Formula  Symmetry  Case  experimental value  Functional  Calculated band-gap energy [eV]
ZrMoN2  P-3m1, #164  on the lattice of TiMoN2  -  PW91  0.00
AuCuO  Cmme  at 6 GPa  -  hybrid DFT (HSE06)  0.92
ordered Mg0.25Zn0.75O  P3m1, #156  -0.5% biaxial strain in the (0001) plane  Mg0.25Zn0.75O (alloy, wurtzite, P63mc): band gap 3.8 eV (film, 300 K, optical absorption)  mBJ  2.97
Zr3Si3N8  R3, #146  +1.6% uniaxial strain along [0001]  -  revPBE  2.46
CdZnO2  P4/mmm  at 1 GPa  -  DFT (LDA)  0.00
PaOBr3  C2/m  +1.2% shear strain between [100] and [010]  -  hybrid DFT (HSE06)  3.15
ZrTiVN3  P3m1, #156  -2% biaxial strain in the (11-20) plane  -  DFT (r2SCAN)  0.00
MgGeO2  P4mm, #99  -  -  HSE06@PBE  2.26
PbLaAlO4  I4mm, #107  -  -  GW (G₀W₀@PBE)  4.25
ScInGa2Al2N6  Cm  +0.5% biaxial strain in the (100) plane  -  DFT-PBEsol  1.99
beta-CuBr  P63mc, #186  -  CuBr (zinc blende, F-43m): band gap 3.05 eV (298 K)  PBE0  2.37
Sr3O2S  P-3m1, #164  -  -  DFT-PBEsol  2.11
HfSnO4  I41/a, #88  -  -  mBJ  4.70
wurtzite BAs  P63mc, #186  +1.2% biaxial strain in the (0001) plane  unstrained BAs (cubic (zinc blende), F-43m): band gap 1.82 eV (single crystal, 300 K, UV-visible absorption)  DFT-PBE  1.08
InAsO4  P3121, #152  +2.4% biaxial strain in the (0001) plane  -  DFT-PBEsol  2.42
KNa2AgO2  I4mm, #107  -  -  hybrid DFT (HSE06)  3.18
AgLu2Ge2  P4/mbm, #127  -  -  DFT-PBEsol  0.00
CoIr2NiAl4  I4mm  -  -  optB88-vdW  0.00
K3MoF6  Fm-3m, #225  at 10 GPa  -  DFT (LDA)  1.26
rock salt LiH  -  +3.6% shear strain between [110] and [001]  -  HSE06@PBE  3.96
BaMn2As2  I4/mmm, #139  spins alternating (001) planes  BaMn2As2 (I4/mmm): band gap 0.86 eV (single crystal, infrared transmission)  AM05  0.00
ScSb3Se4Te2  -  sheet  -  DFT-PBE  0.80
VAsCl  -  2D sheet  -  HSEsol  0.00
Sn3SiGe4  Amm2  +0.8% uniaxial strain along [001]  -  PBE+SOC  0.00